DFT results

compound	space group	case	method	remark	result	expt.
N2ScY	C2/m	-	DFT-LDA	-	volume 12.4 Å³/atom	-
BaO6SrZr2	P4/mmm	under biaxial strain of +2.4% in the (001) plane	PET-OMAD-S (machine-learned potential)	-	volume 14.9 Å³/atom	-
h-boron nitride	-	-	DFT-LDA	-	wavenumber of the lowest-lying optical phonon at the Brillouin zone centre (negative if imaginary) 35.41 cm-1	-
Ge6SeSnTe6	Cm	-	PET-OMat-S (machine-learned potential)	-	formation energy per atom -0.14 eV/atom	-
BaO6SrTiZr	Pmmm	uniaxially strained by -2.4% along [010]	DFT (PBE)	-	calculated band gap 2.23 eV	-
Cs5FeNi2O6	I-42d	-	PBE+U	-	lattice constant a 8.850 Å; lattice parameter c 16.15 Å	-
AsGaInSb	Pmm2	P = 1.5 GPa	DFT (PBE)	-	d_max from Ga to its first coordination shell 2.649 Å; dilatation ΔV/V -2.917 %	-
Ca3GeS	Imma	-	PET-OMat-S+D3(BJ) (machine-learned potential)	-	volume 27.6 Å³/atom	-
Mn3PtTe4	C2/m	spins alternating (010) planes	DFT-LDA	-	density of states within about 0.4 eV of the Fermi energy 0.855 states/eV per atom; maximum local spin moment 3.250 μB; ΔE vs. FM start 4.66 meV per Mn atom	-
Cr2MoN2W	P4mm	-	PET-OMat-S (machine-learned potential)	-	shear modulus (VRH average) 135.0 GPa; VRH-averaged elastic modulus E 353.4 GPa; single-crystal elastic constant C11 471.8 GPa; single-crystal elastic constant C12 353.0 GPa; single-crystal elastic constant C13 153.0 GPa; single-crystal elastic constant C33 533.1 GPa	-
hcp Cu	P63/mmc	-0.8% biaxial strain in the (0001) plane	DFT (PBEsol)	-	lattice constant a 2.504 Å; lattice parameter c 4.143 Å; density ρ 9.381 g cm⁻³; mean nearest-neighbour (NN) spacing 2.504 Å; shortest Cu nearest-neighbour distance 2.504 Å; d_max from Cu to its first coordination shell 2.526 Å	unstrained Cu (Fm-3m): density 8960 kg/m³, or 8.96 g/cm³ (at STP)
Al6CoIr3	P3m1	-	AM05	-	formation energy per atom -0.64 eV/atom	-
PbZrO3	Pnma	-	SevenNet-l3i5 (machine-learned potential)	-	volume 14.6 Å³/atom	PbZrO3 (Pbam): volume 14.25 Å³/atom (300 K, diffraction)
InNi2O6Sb	R3	-	mBJ	-	maximum local spin moment 1.763 μB	ordered moment 1.89 μB (trigonal corundum-related Ni3TeO6 type, for Ni, 1.7 K, neutron powder diffraction)
CaO6Ru2Sr	I-42m	P = 8 GPa	DFT (PBEsol)	-	dilatation ΔV/V -3.906 %	-
In3Al3AsSb5	Pmm2	+1% biaxial strain in the (001) plane	DFT (PBEsol)	-	strain-induced change in total energy 1.343 meV per atom; average in-plane normal stress (+ tensile, − compressive) 0.692 GPa	-
1T-platinum ditelluride	-	-	r2SCAN+rVV10	-	volume 25.1 Å³/atom	volume 24.43 Å³/atom (diffraction)
GeBiSbS4	R3m	+2% biaxial strain in the (0001) plane, other dimensions held	rev-vdW-DF2	-	mean nearest-neighbour (NN) spacing 2.714 Å; shortest Bi nearest-neighbour distance 2.767 Å; d_max from Bi to its first coordination shell 2.946 Å	-
GST124 (GeSb2Te4)	I-4m2	-	rev-vdW-DF2	-	energy relative to the R3m phase 108.6 meV per atom	-
AlLaO6PbTi	P42/mmc	under biaxial strain of -3% in the (001) plane	DFT (PBEsol)	doubtful	CBM effective mass 1.23 m_e	-
CdGa2Li4Pd	R3m	-	PET-OMAD-S (machine-learned potential)	-	single-crystal elastic constant C44 23.37 GPa	-
In4MgO8Zn	F-43m	-	mBJ	-	calculated minimum direct energy gap 3.707 eV	-
NdLa	R-3m	-	MACE-MPA-0 (machine-learned potential)	-	wavenumber of the lowest-lying optical phonon at the Brillouin zone centre (negative if imaginary) 44.98 cm-1	-
SnTh	Pm-3m	-	DFT (PBEsol)	without LO-TO splitting	ω_max(Γ) 117 cm-1	-